Calculated properties

Crystal  Space group  Case  Functional  Remark  Calculated E_g [eV]  observed
Sn2Si3CGe4  Imm2  biaxially strained by +2% in the (001) plane  vdW-DF  -  0.00  -
Pb3HfTi2O9  P4/mmm  -  DFT-PBEsol  -  1.61  -
InGaPSb  R3m  +1.5% biaxial (0001) strain at constant perpendicular cell length  DFT-r2SCAN  -  0.27  -
ordered Bi2S1.5Te1.5  R3m  biaxially strained by +1% in the (0001) plane  PBE0  -  1.10  unstrained Bi2S1.5Te1.5 (alloy, R-3m): band gap = 0.2 eV (ARPES at 10-80 K)
YSc2N3  P-3m1  -  B3LYP  doubtful: the step to a band edge, which was taken from another method's bands, may not hold here  1.37  -
ScAlGaN3  Cm  -  PBE0  -  4.87  -
Zr2PbSiO8  I-4m2  -  DFT-PBEsol  -  2.17  -
Ni2AgSn  Fm-3m  on the lattice of Ni2PdSn  DFT-PBE  -  0.00  -